First-principles data

r2SCAN predicts that TlYTe4 in P4/nbm (remark: no self-trapped carrier was found) has a hole self-trapping energy of 0.00 eV.
r2SCAN+rVV10 predicts that Ba3InSe4Cl in I4/mcm has a volume of 31 Å³ per atom. When it is measured, the volume is 30.39 Å³/atom (153 K, diffraction).
r2SCAN predicts that tetragonal Ga3NdPd in I-4m2 (remark: 4f moments left out) has a magnetic moment of 0.0 μB per atom.
r2SCAN+rVV10 predicts that Ga(NO2)(NO3)4 in I-4 has a formation energy of -0.5 eV per atom.
r2SCAN predicts that orthorhombic Cl3SrTl in Pnma has a density of 4.10 g/cm³, an energy above competing phases of 28 meV/atom and a cohesive energy of 3.72 eV/atom.
r2SCAN+rVV10 predicts that barium tungsten oxide-II has a magnetic moment of 0.0 μB per atom.
r2SCAN predicts that RuW23N48 in C222 has a volume of 21 Å³ per atom.
r2SCAN predicts that cubic Co6SiY12 in Im-3 has a largest atomic moment of 0.95 μB, a magnetisation of 0.01 T, a size of the spin polarisation at Fermi level of 5 % and a lead of parallel spins over the best other order of 11 meV per magnetic atom.
r2SCAN, against HSE06's band edges predicts that Rh on Zn's site in Zn3TeS2 in Cc has a defect's donor level, below the conduction-band bottom of 1.78 eV, a defect's acceptor level, above the valence-band top of 1.53 eV and a defect's deepest level, from the nearer band edge of 1.05 eV.
r2SCAN predicts that orthorhombic Lu2O3 (lutetium(III) oxide) in Pnma has a shear modulus of 68 GPa and a Young's modulus of 180 GPa. As measured, Lu2O3 (Ia-3) has a Young's modulus of 200 GPa (ceramic). As measured, Lu2O3 (Mn2O3 type, Ia-3) has a shear modulus of 69.31 GPa (polycrystal, 293 K, 96% dense, resonance).
r2SCAN+rVV10 predicts that monoclinic Bi24Sb7Te48Zr in Cm has a density of 7.13 g/cm³, an energy above competing phases of 59 meV/atom, a cohesive energy of 2.80 eV/atom and a states at Fermi level of 0.00 per eV per atom.
the study of adsorption in HSE06+D4 (starting from r2SCAN's structures) gives the 3C-gallium monophosphide (110) surface an adsorption energy of CO by HSE06+D4 of -0.46 eV.
DD-RSH-CAM gives triclinic BiBr48Er7Na24 in P-1 (remark: 4f levels left out) a calculated band gap of 6.1 eV.
HSE06 gives Hf11TiO12N8 in Pmm2 a calculated band gap of 2.5 eV.
r2SCAN predicts that the hexagonal BLaPt2 (10-10) surface in P6_222 has a surface energy of 1.4 J/m².
PBEsol gives hexagonal CSbTi2 in P6_3/mmc a density of 6.55 g/cm³, an energy above competing phases of -10 meV/atom and a states at Fermi level of 0.65 per eV per atom.